First-principles data

With r2SCAN, we obtain for ZnGa2SiAs4 in I-42m a phonon thermal conductivity κ<sub>ph</sub> in the direction where it is highest, from the Boltzmann equation with r2SCAN at 300 K of 25.07 W/(m K) and an increase in κ<sub>L</sub> from natural abundance to isotopically pure at 300 K in r2SCAN of 2.7 %.
Calculations on YAgTe<sub>2</sub> in P3m1, No. 156 (temperature: 300) with r2SCAN yield a phonon thermal conductivity κ<sub>ph</sub> in the direction where it is highest, from the Boltzmann equation with r2SCAN at 300 K of 1.09 W/(m K), an isotropic average of the lattice thermal conductivity tensor at 300 K without isotopic disorder (phonon Boltzmann equation, r2SCAN meta-GGA) of 0.96 W/(m K), a Γ<sub>4ph</sub>/Γ<sub>total</sub> of heat-carrying phonons at 300 K (r2SCAN, BTE) of 24.3 %, a κ-weighted median phonon MFP (r2SCAN, BTE, 300 K) of 32.0 nm, an aa component of the lattice thermal conductivity tensor at 300 K (BTE with r2SCAN force constants) of 1.09 W/(m K) and a κ<sub>lat</sub>,b (300 K, BTE, r2SCAN) of 1.09 W/(m K).
Calculations on CuAu-ordered Ga<sub>2</sub>AsP with r2SCAN yield a phonon thermal conductivity κ<sub>ph</sub> in the direction where it is highest, from the Boltzmann equation with r2SCAN at 300 K of 47.47 W/(m K).
Calculations on ZnAl<sub>2</sub>SiN<sub>4</sub> in I-42m, No. 121 (temperature: 300) with r2SCAN yield a phonon thermal conductivity κ<sub>ph</sub> in the direction where it is highest, from the Boltzmann equation with r2SCAN at 300 K of 72.23 W/(m K), an isotropic average of the lattice thermal conductivity tensor at 300 K without isotopic disorder (phonon Boltzmann equation, r2SCAN meta-GGA) of 74.15 W/(m K), a Γ<sub>4ph</sub>/Γ<sub>total</sub> of heat-carrying phonons at 300 K (r2SCAN, BTE) of 2.4 %, a κ-weighted median phonon MFP (r2SCAN, BTE, 300 K) of 346.9 nm, an aa component of the lattice thermal conductivity tensor at 300 K (BTE with r2SCAN force constants) of 69.58 W/(m K) and a κ<sub>lat</sub>,b (300 K, BTE, r2SCAN) of 69.58 W/(m K).
Calculations on AgInTe2 in I-42d (temperature: 300) with r2SCAN+rVV10 yield a phonon thermal conductivity κ<sub>ph</sub> in the direction where it is highest, from the Boltzmann equation with r2SCAN at 300 K of 1.69 W/(m K), an isotropic average of the lattice thermal conductivity tensor at 300 K without isotopic disorder (phonon Boltzmann equation, r2SCAN meta-GGA) of 1.60 W/(m K), a Γ<sub>4ph</sub>/Γ<sub>total</sub> of heat-carrying phonons at 300 K (r2SCAN, BTE) of 35.0 %, a κ-weighted median phonon MFP (r2SCAN, BTE, 300 K) of 96.3 nm, an aa component of the lattice thermal conductivity tensor at 300 K (BTE with r2SCAN force constants) of 1.55 W/(m K) and a κ<sub>lat</sub>,b (300 K, BTE, r2SCAN) of 1.55 W/(m K). Experiment gives it a thermal conductivity of 1.55 W/(m K) (chalcopyrite).
With r2SCAN, we obtain for Be<sub>2</sub>GeO<sub>4</sub> in Pnma, No. 62 (temperature: 300) a phonon thermal conductivity κ<sub>ph</sub> in the direction where it is highest, from the Boltzmann equation with r2SCAN at 300 K of 53.92 W/(m K), an isotropic average of the lattice thermal conductivity tensor at 300 K without isotopic disorder (phonon Boltzmann equation, r2SCAN meta-GGA) of 47.86 W/(m K), a Γ<sub>4ph</sub>/Γ<sub>total</sub> of heat-carrying phonons at 300 K (r2SCAN, BTE) of 2.0 %, a κ-weighted median phonon MFP (r2SCAN, BTE, 300 K) of 167.7 nm, an aa component of the lattice thermal conductivity tensor at 300 K (BTE with r2SCAN force constants) of 35.85 W/(m K) and a κ<sub>lat</sub>,b (300 K, BTE, r2SCAN) of 43.93 W/(m K).
With r2SCAN, we obtain for calcite-type AlBO<sub>3</sub> in R-3c, No. 167 (temperature: 300) a phonon thermal conductivity κ<sub>ph</sub> in the direction where it is highest, from the Boltzmann equation with r2SCAN at 300 K of 45.24 W/(m K), an isotropic average of the lattice thermal conductivity tensor at 300 K without isotopic disorder (phonon Boltzmann equation, r2SCAN meta-GGA) of 44.97 W/(m K), a Γ<sub>4ph</sub>/Γ<sub>total</sub> of heat-carrying phonons at 300 K (r2SCAN, BTE) of 3.3 %, a κ-weighted median phonon MFP (r2SCAN, BTE, 300 K) of 36.5 nm, an aa component of the lattice thermal conductivity tensor at 300 K (BTE with r2SCAN force constants) of 45.24 W/(m K) and a κ<sub>lat</sub>,b (300 K, BTE, r2SCAN) of 45.24 W/(m K).
With r2SCAN, we obtain for Gd<sub>2</sub>Si<sub>2</sub>O<sub>7</sub> in Fd-3m, No. 227 (temperature: 300) (remark: without scattering by spins) a phonon thermal conductivity κ<sub>ph</sub> in the direction where it is highest, from the Boltzmann equation with r2SCAN at 300 K of 5.86 W/(m K), an isotropic average of the lattice thermal conductivity tensor at 300 K without isotopic disorder (phonon Boltzmann equation, r2SCAN meta-GGA) of 5.96 W/(m K), an aa component of the lattice thermal conductivity tensor at 300 K (BTE with r2SCAN force constants) of 5.86 W/(m K), a κ<sub>lat</sub>,b (300 K, BTE, r2SCAN) of 5.86 W/(m K) and a lattice thermal conductivity κ<sub>L</sub> in the c direction at 300 K from the phonon BTE with the r2SCAN functional of 5.86 W/(m K).
With r2SCAN+rVV10, we obtain for KGaAl2SnP4 in P63mc (temperature: 300) a phonon thermal conductivity κ<sub>ph</sub> in the direction where it is highest, from the Boltzmann equation with r2SCAN at 300 K of 13.29 W/(m K), an isotropic average of the lattice thermal conductivity tensor at 300 K without isotopic disorder (phonon Boltzmann equation, r2SCAN meta-GGA) of 10.09 W/(m K), a Γ<sub>4ph</sub>/Γ<sub>total</sub> of heat-carrying phonons at 300 K (r2SCAN, BTE) of 10.6 %, a κ-weighted median phonon MFP (r2SCAN, BTE, 300 K) of 37.5 nm, an aa component of the lattice thermal conductivity tensor at 300 K (BTE with r2SCAN force constants) of 13.29 W/(m K) and a κ<sub>lat</sub>,b (300 K, BTE, r2SCAN) of 13.29 W/(m K).
With r2SCAN, we obtain for MnSiB in I4mm, No. 107 (temperature: 300, grain: 20) a phonon thermal conductivity κ<sub>ph</sub> in the direction where it is highest, from the Boltzmann equation with r2SCAN at 300 K of 39.71 W/(m K), an isotropic average of the lattice thermal conductivity tensor at 300 K without isotopic disorder (phonon Boltzmann equation, r2SCAN meta-GGA) of 37.03 W/(m K), a Γ<sub>4ph</sub>/Γ<sub>total</sub> of heat-carrying phonons at 300 K (r2SCAN, BTE) of 5.0 %, a κ-weighted median phonon MFP (r2SCAN, BTE, 300 K) of 37.2 nm, an aa component of the lattice thermal conductivity tensor at 300 K (BTE with r2SCAN force constants) of 39.71 W/(m K) and a κ<sub>lat</sub>,b (300 K, BTE, r2SCAN) of 39.71 W/(m K).
With r2SCAN+rVV10, we obtain for SnGe<sub>2</sub>Te<sub>3</sub> in Cm, No. 8 a phonon thermal conductivity κ<sub>ph</sub> in the direction where it is highest, from the Boltzmann equation with r2SCAN at 300 K of 2.49 W/(m K).
With r2SCAN, we obtain for ZrSn2O6 in Cmmm (temperature: 300) a phonon thermal conductivity κ<sub>ph</sub> in the direction where it is highest, from the Boltzmann equation with r2SCAN at 300 K of 37.56 W/(m K), an isotropic average of the lattice thermal conductivity tensor at 300 K without isotopic disorder (phonon Boltzmann equation, r2SCAN meta-GGA) of 28.46 W/(m K), a Γ<sub>4ph</sub>/Γ<sub>total</sub> of heat-carrying phonons at 300 K (r2SCAN, BTE) of 4.0 %, a κ-weighted median phonon MFP (r2SCAN, BTE, 300 K) of 65.6 nm, an aa component of the lattice thermal conductivity tensor at 300 K (BTE with r2SCAN force constants) of 22.95 W/(m K) and a κ<sub>lat</sub>,b (300 K, BTE, r2SCAN) of 22.27 W/(m K).
With r2SCAN+rVV10, we obtain for AuAsTe in C2/c, No. 15 (temperature: 300) a phonon thermal conductivity κ<sub>ph</sub> in the direction where it is highest, from the Boltzmann equation with r2SCAN at 300 K of 4.98 W/(m K), an isotropic average of the lattice thermal conductivity tensor at 300 K without isotopic disorder (phonon Boltzmann equation, r2SCAN meta-GGA) of 3.73 W/(m K), a Γ<sub>4ph</sub>/Γ<sub>total</sub> of heat-carrying phonons at 300 K (r2SCAN, BTE) of 8.7 %, a κ-weighted median phonon MFP (r2SCAN, BTE, 300 K) of 44.2 nm, an aa component of the lattice thermal conductivity tensor at 300 K (BTE with r2SCAN force constants) of 4.54 W/(m K) and a κ<sub>lat</sub>,b (300 K, BTE, r2SCAN) of 1.88 W/(m K).
With r2SCAN+rVV10, we obtain for Na2MgSi in F-43m a phonon thermal conductivity κ<sub>ph</sub> in the direction where it is highest, from the Boltzmann equation with r2SCAN at 300 K of 1.94 W/(m K).
Calculations on Ru<sub>2</sub>HfSi in Fm-3m, No. 225 (temperature: 300) with r2SCAN yield a phonon thermal conductivity κ<sub>ph</sub> in the direction where it is highest, from the Boltzmann equation with r2SCAN at 300 K of 16.18 W/(m K), an isotropic average of the lattice thermal conductivity tensor at 300 K without isotopic disorder (phonon Boltzmann equation, r2SCAN meta-GGA) of 18.13 W/(m K), a Γ<sub>4ph</sub>/Γ<sub>total</sub> of heat-carrying phonons at 300 K (r2SCAN, BTE) of 4.0 %, a κ-weighted median phonon MFP (r2SCAN, BTE, 300 K) of 28.5 nm, an aa component of the lattice thermal conductivity tensor at 300 K (BTE with r2SCAN force constants) of 16.18 W/(m K) and a κ<sub>lat</sub>,b (300 K, BTE, r2SCAN) of 16.18 W/(m K).
Calculations on Al<sub>2</sub>Si<sub>5</sub>C<sub>5</sub>N<sub>2</sub> in R3m, No. 160 (temperature: 300, grain: 20) with r2SCAN+rVV10 yield a phonon thermal conductivity κ<sub>ph</sub> in the direction where it is highest, from the Boltzmann equation with r2SCAN at 300 K of 277.06 W/(m K), an isotropic average of the lattice thermal conductivity tensor at 300 K without isotopic disorder (phonon Boltzmann equation, r2SCAN meta-GGA) of 262.21 W/(m K), a Γ<sub>4ph</sub>/Γ<sub>total</sub> of heat-carrying phonons at 300 K (r2SCAN, BTE) of 1.4 %, a κ-weighted median phonon MFP (r2SCAN, BTE, 300 K) of 213.2 nm, an aa component of the lattice thermal conductivity tensor at 300 K (BTE with r2SCAN force constants) of 277.06 W/(m K) and a κ<sub>lat</sub>,b (300 K, BTE, r2SCAN) of 277.06 W/(m K).
Calculations on MgAl<sub>2</sub>SiF<sub>12</sub> in R-3, No. 148 (temperature: 300) with r2SCAN yield a phonon thermal conductivity κ<sub>ph</sub> in the direction where it is highest, from the Boltzmann equation with r2SCAN at 300 K of 6.57 W/(m K), an isotropic average of the lattice thermal conductivity tensor at 300 K without isotopic disorder (phonon Boltzmann equation, r2SCAN meta-GGA) of 5.64 W/(m K), a Γ<sub>4ph</sub>/Γ<sub>total</sub> of heat-carrying phonons at 300 K (r2SCAN, BTE) of 7.5 %, a κ-weighted median phonon MFP (r2SCAN, BTE, 300 K) of 14.2 nm, an aa component of the lattice thermal conductivity tensor at 300 K (BTE with r2SCAN force constants) of 5.16 W/(m K) and a κ<sub>lat</sub>,b (300 K, BTE, r2SCAN) of 5.16 W/(m K).
Calculations on AgZnAuSiTe<sub>4</sub> in I-4, No. 82 (temperature: 300) with r2SCAN+rVV10 yield a phonon thermal conductivity κ<sub>ph</sub> in the direction where it is highest, from the Boltzmann equation with r2SCAN at 300 K of 0.45 W/(m K), an isotropic average of the lattice thermal conductivity tensor at 300 K without isotopic disorder (phonon Boltzmann equation, r2SCAN meta-GGA) of 0.42 W/(m K), a Γ<sub>4ph</sub>/Γ<sub>total</sub> of heat-carrying phonons at 300 K (r2SCAN, BTE) of 29.7 %, a κ-weighted median phonon MFP (r2SCAN, BTE, 300 K) of 4.3 nm, an aa component of the lattice thermal conductivity tensor at 300 K (BTE with r2SCAN force constants) of 0.45 W/(m K) and a κ<sub>lat</sub>,b (300 K, BTE, r2SCAN) of 0.45 W/(m K).
Calculations on monoclinic As2Se3 in P21/c with r2SCAN+rVV10 yield a phonon thermal conductivity κ<sub>ph</sub> in the direction where it is highest, from the Boltzmann equation with r2SCAN at 300 K of 3.29 W/(m K).
With r2SCAN, we obtain for NaLaAlSbO<sub>6</sub> in R3, No. 146 (temperature: 300, grain: 20) a phonon thermal conductivity κ<sub>ph</sub> in the direction where it is highest, from the Boltzmann equation with r2SCAN at 300 K of 3.86 W/(m K), an isotropic average of the lattice thermal conductivity tensor at 300 K without isotopic disorder (phonon Boltzmann equation, r2SCAN meta-GGA) of 3.52 W/(m K), a Γ<sub>4ph</sub>/Γ<sub>total</sub> of heat-carrying phonons at 300 K (r2SCAN, BTE) of 17.4 %, a κ-weighted median phonon MFP (r2SCAN, BTE, 300 K) of 3.1 nm, an aa component of the lattice thermal conductivity tensor at 300 K (BTE with r2SCAN force constants) of 3.34 W/(m K) and a κ<sub>lat</sub>,b (300 K, BTE, r2SCAN) of 3.34 W/(m K).
Calculations on Y<sub>8</sub>Pt<sub>8</sub>O<sub>27</sub> in C2, No. 5 (temperature: 300, grain: 50) with r2SCAN yield a phonon thermal conductivity κ<sub>ph</sub> in the direction where it is highest, from the Boltzmann equation with r2SCAN at 300 K of 15.32 W/(m K), an isotropic average of the lattice thermal conductivity tensor at 300 K without isotopic disorder (phonon Boltzmann equation, r2SCAN meta-GGA) of 14.47 W/(m K), a Γ<sub>4ph</sub>/Γ<sub>total</sub> of heat-carrying phonons at 300 K (r2SCAN, BTE) of 3.3 %, a κ-weighted median phonon MFP (r2SCAN, BTE, 300 K) of 237.1 nm, an aa component of the lattice thermal conductivity tensor at 300 K (BTE with r2SCAN force constants) of 14.23 W/(m K) and a κ<sub>lat</sub>,b (300 K, BTE, r2SCAN) of 15.12 W/(m K).
With r2SCAN, we obtain for BeSiAs<sub>2</sub> in P-42c, No. 112 (temperature: 300) a phonon thermal conductivity κ<sub>ph</sub> in the direction where it is highest, from the Boltzmann equation with r2SCAN at 300 K of 110.52 W/(m K), an isotropic average of the lattice thermal conductivity tensor at 300 K without isotopic disorder (phonon Boltzmann equation, r2SCAN meta-GGA) of 110.34 W/(m K), a Γ<sub>4ph</sub>/Γ<sub>total</sub> of heat-carrying phonons at 300 K (r2SCAN, BTE) of 11.9 %, a κ-weighted median phonon MFP (r2SCAN, BTE, 300 K) of 392.8 nm, an aa component of the lattice thermal conductivity tensor at 300 K (BTE with r2SCAN force constants) of 108.12 W/(m K) and a κ<sub>lat</sub>,b (300 K, BTE, r2SCAN) of 108.12 W/(m K).
With r2SCAN, we obtain for NiZr(BO3)2 in R-3 (temperature: 300) (remark: without scattering by spins) a phonon thermal conductivity κ<sub>ph</sub> in the direction where it is highest, from the Boltzmann equation with r2SCAN at 300 K of 9.44 W/(m K), an isotropic average of the lattice thermal conductivity tensor at 300 K without isotopic disorder (phonon Boltzmann equation, r2SCAN meta-GGA) of 9.33 W/(m K), an aa component of the lattice thermal conductivity tensor at 300 K (BTE with r2SCAN force constants) of 9.44 W/(m K), a κ<sub>lat</sub>,b (300 K, BTE, r2SCAN) of 9.44 W/(m K) and a lattice thermal conductivity κ<sub>L</sub> in the c direction at 300 K from the phonon BTE with the r2SCAN functional of 8.29 W/(m K).
With r2SCAN+rVV10, we obtain for Cd<sub>2</sub>SbAs in Pca2<sub>1</sub>, No. 29 a phonon thermal conductivity κ<sub>ph</sub> in the direction where it is highest, from the Boltzmann equation with r2SCAN at 300 K of 1.19 W/(m K).
With r2SCAN, we obtain for β-cristobalite-type GeO<sub>2</sub> in I-42d, No. 122 (temperature: 300) a phonon thermal conductivity κ<sub>ph</sub> in the direction where it is highest, from the Boltzmann equation with r2SCAN at 300 K of 12.29 W/(m K), an isotropic average of the lattice thermal conductivity tensor at 300 K without isotopic disorder (phonon Boltzmann equation, r2SCAN meta-GGA) of 11.04 W/(m K), a Γ<sub>4ph</sub>/Γ<sub>total</sub> of heat-carrying phonons at 300 K (r2SCAN, BTE) of 39.2 %, a κ-weighted median phonon MFP (r2SCAN, BTE, 300 K) of 24.2 nm, an aa component of the lattice thermal conductivity tensor at 300 K (BTE with r2SCAN force constants) of 12.29 W/(m K) and a κ<sub>lat</sub>,b (300 K, BTE, r2SCAN) of 12.29 W/(m K). Experimentally, GeO2 (P42/mnm) has a thermal conductivity of 52.9 W/(m K) (film, 1100 nm, along c, 300 K, time-domain thermoreflectance).
Calculations on GaAl<sub>3</sub>As<sub>4</sub> in I-42m, No. 121 (temperature: 300) with r2SCAN yield a phonon thermal conductivity κ<sub>ph</sub> in the direction where it is highest, from the Boltzmann equation with r2SCAN at 300 K of 47.80 W/(m K), an isotropic average of the lattice thermal conductivity tensor at 300 K without isotopic disorder (phonon Boltzmann equation, r2SCAN meta-GGA) of 47.96 W/(m K), a Γ<sub>4ph</sub>/Γ<sub>total</sub> of heat-carrying phonons at 300 K (r2SCAN, BTE) of 10.0 %, a κ-weighted median phonon MFP (r2SCAN, BTE, 300 K) of 357.0 nm, an aa component of the lattice thermal conductivity tensor at 300 K (BTE with r2SCAN force constants) of 47.80 W/(m K) and a κ<sub>lat</sub>,b (300 K, BTE, r2SCAN) of 47.80 W/(m K).
With r2SCAN, we obtain for Si a phonon thermal conductivity κ<sub>ph</sub> in the direction where it is highest, from the Boltzmann equation with r2SCAN at 300 K of 159.73 W/(m K).
Calculations on InAl<sub>4</sub>As<sub>5</sub> in I-4m2, No. 119 (temperature: 300) with r2SCAN+rVV10 yield a phonon thermal conductivity κ<sub>ph</sub> in the direction where it is highest, from the Boltzmann equation with r2SCAN at 300 K of 32.25 W/(m K), an isotropic average of the lattice thermal conductivity tensor at 300 K without isotopic disorder (phonon Boltzmann equation, r2SCAN meta-GGA) of 26.26 W/(m K), a Γ<sub>4ph</sub>/Γ<sub>total</sub> of heat-carrying phonons at 300 K (r2SCAN, BTE) of 13.4 %, a κ-weighted median phonon MFP (r2SCAN, BTE, 300 K) of 147.4 nm, an aa component of the lattice thermal conductivity tensor at 300 K (BTE with r2SCAN force constants) of 32.25 W/(m K) and a κ<sub>lat</sub>,b (300 K, BTE, r2SCAN) of 32.25 W/(m K).
With r2SCAN, we obtain for Be2AlAsSe2 in Cmc21 (temperature: 300) a phonon thermal conductivity κ<sub>ph</sub> in the direction where it is highest, from the Boltzmann equation with r2SCAN at 300 K of 43.37 W/(m K), an isotropic average of the lattice thermal conductivity tensor at 300 K without isotopic disorder (phonon Boltzmann equation, r2SCAN meta-GGA) of 49.26 W/(m K), a Γ<sub>4ph</sub>/Γ<sub>total</sub> of heat-carrying phonons at 300 K (r2SCAN, BTE) of 6.2 %, a κ-weighted median phonon MFP (r2SCAN, BTE, 300 K) of 153.4 nm, an aa component of the lattice thermal conductivity tensor at 300 K (BTE with r2SCAN force constants) of 43.22 W/(m K) and a κ<sub>lat</sub>,b (300 K, BTE, r2SCAN) of 42.27 W/(m K).
Calculations on Zn<sub>2</sub>AlPN<sub>4</sub> in I-4, No. 82 (temperature: 300) with r2SCAN yield a phonon thermal conductivity κ<sub>ph</sub> in the direction where it is highest, from the Boltzmann equation with r2SCAN at 300 K of 45.99 W/(m K), an isotropic average of the lattice thermal conductivity tensor at 300 K without isotopic disorder (phonon Boltzmann equation, r2SCAN meta-GGA) of 43.20 W/(m K), a Γ<sub>4ph</sub>/Γ<sub>total</sub> of heat-carrying phonons at 300 K (r2SCAN, BTE) of 3.9 %, a κ-weighted median phonon MFP (r2SCAN, BTE, 300 K) of 471.8 nm, an aa component of the lattice thermal conductivity tensor at 300 K (BTE with r2SCAN force constants) of 39.02 W/(m K) and a κ<sub>lat</sub>,b (300 K, BTE, r2SCAN) of 39.02 W/(m K).
Calculations on β-Ca<sub>3</sub>N<sub>2</sub> with r2SCAN yield a phonon thermal conductivity κ<sub>ph</sub> in the direction where it is highest, from the Boltzmann equation with r2SCAN at 300 K of 8.21 W/(m K).
With r2SCAN, we obtain for ZrCuSiAs-type LaZnAsO (temperature: 300) a phonon thermal conductivity κ<sub>ph</sub> in the direction where it is highest, from the Boltzmann equation with r2SCAN at 300 K of 7.39 W/(m K), an isotropic average of the lattice thermal conductivity tensor at 300 K without isotopic disorder (phonon Boltzmann equation, r2SCAN meta-GGA) of 5.99 W/(m K), a Γ<sub>4ph</sub>/Γ<sub>total</sub> of heat-carrying phonons at 300 K (r2SCAN, BTE) of 6.7 %, a κ-weighted median phonon MFP (r2SCAN, BTE, 300 K) of 20.2 nm, an aa component of the lattice thermal conductivity tensor at 300 K (BTE with r2SCAN force constants) of 7.39 W/(m K) and a κ<sub>lat</sub>,b (300 K, BTE, r2SCAN) of 7.39 W/(m K).